Computed values

Formula & Space group & Method & Volume [Å³/atom] & experiment \\
\hline
MgMoN2 & P63/mmc & DFT-r2SCAN & 9.6 & volume 9.68 Å³/atom (298 K, diffraction) \\
AgCu$_8$ & I4/mmm & DFT-r2SCAN & 12.1 & - \\
Fe9Ga & R-3m & DFT-r2SCAN & 11.8 & - \\
Al$_4$C$_2$SeS & I$\bar{4}$ & DFT-r2SCAN & 15.8 & - \\
Cd2SnSiP4 & I-4 & DFT-r2SCAN & 23.3 & - \\
Ca2ZnGe3 & Fddd & DFT-r2SCAN & 22.1 & - \\
RuB & F-43m & DFT-r2SCAN & 12.7 & - \\
Ra3Y4O9 & R32 & r2SCAN+rVV10 & 17.3 & - \\
Mn$_3$W$_2$Si & P6$_3$/mmc & DFT-r2SCAN & 12.7 & - \\
Mg$_2$BiO$_4$ & Fd$\bar{3}$m & DFT-r2SCAN & 12.3 & - \\
GaIr2O6 & P321 & DFT-r2SCAN & 10.2 & - \\
SnHgAg$_2$Te$_3$S & Cm & r2SCAN+rVV10 & 30.6 & - \\
TmNiO$_3$ (thulium nickelate) & Pnma & DFT-r2SCAN & 10.2 & TmNiO3 (P21/c): volume 10.44 Å³/atom (diffraction) \\
tetragonal Fe$_8$Sr$_8$O$_{23}$ & - & DFT-HSE06 & 11.7 & volume 11.79 Å³/atom (diffraction) \\
β-gallium(III) selenide & Cc & DFT-r2SCAN & 25.2 & volume 24.56 Å³/atom (diffraction) \\
AsSCl & P21/c & r2SCAN+rVV10 & 24.7 & - \\
GaLiK$_2$F$_6$ & Fm$\bar{3}$m & DFT-r2SCAN & 12.4 & - \\
Sb$_4$Te$_3$ & R$\bar{3}$m & r2SCAN+D4 & 32.4 & - \\
Sr4OCl6 & P63mc & DFT-r2SCAN & 25.6 & volume 25.33 Å³/atom (293 K, diffraction) \\
Cs2TiS3 & Cmcm & DFT-r2SCAN & 31.5 & - \\
langasite-type BTGS & - & DFT-r2SCAN & 14.3 & volume 14.17 Å³/atom (298 K, diffraction) \\
InMg$_2$CuSe$_4$ & I$\bar{4}$2m & r2SCAN+rVV10 & 25.1 & - \\
Nb$_4$SrO$_6$ & P4/mmm & DFT-r2SCAN & 12.8 & - \\
LiCaNi2As2 & P-3m1 & DFT-r2SCAN & 15.8 & - \\